## Pt2P3N (space group P21), -4.5% uniaxial strain parallel to [010]
r²SCAN results
volume per atom: 13.8 A^3/atom

## Li2LaS3 (space group P-3m1)
r²SCAN results
volume per atom: 21.0 A^3/atom

## FeCo2Ge (space group P4/mmm)
GGA-PBEsol results
volume per atom: 11.3 A^3/atom

## Cs2MgI2Br2 (space group I4/mmm)
vdW-DF-C09 results
volume per atom: 38.8 A^3/atom

## IrPdNi2Ge2 (space group P4mm)
HSE03 results
volume per atom: 13.2 A^3/atom

## CuAgGa4As2Te4 (space group C222)
vdW-DF2 results
volume per atom: 30.7 A^3/atom

## Ag2HgSiTe4 (space group I-42m)
vdW-DF-cx results
volume per atom: 30.9 A^3/atom

## full-Heusler MnCo2Al, biaxially strained by +2.4% in the (111) plane
r²SCAN results
volume per atom: 11.8 A^3/atom

## BaCa2S3 (space group Immm)
HSE results
volume per atom: 26.5 A^3/atom

## CsC2O2 (space group C2/m)
r²SCAN results
volume per atom: 18.8 A^3/atom

## Ta2W2Ti (space group C2/m)
HSE results
volume per atom: 16.8 A^3/atom

## NaSrInF6 (space group P312), at 10 GPa
optB88-vdW results
volume per atom: 13.8 A^3/atom

## tribarium silicate (Ba3SiO5) (space group I4/mcm)
r²SCAN results
volume per atom: 16.7 A^3/atom
experimental value: volume 16.62 Å³/atom (diffraction)

## YLiSSe (space group Cmm2)
HSE results
volume per atom: 22.5 A^3/atom

## NaAgIn2S4 (space group I-4)
MACE-MPA-0+D3(BJ) (machine-learned potential) results
volume per atom: 25.3 A^3/atom

## CaTl2Br4 (space group C2/m)
r²SCAN+rVV10 results
remark: doubtful: it relaxed to a cell whose proportions differ from the given one's by over 8%
volume per atom: 32.6 A^3/atom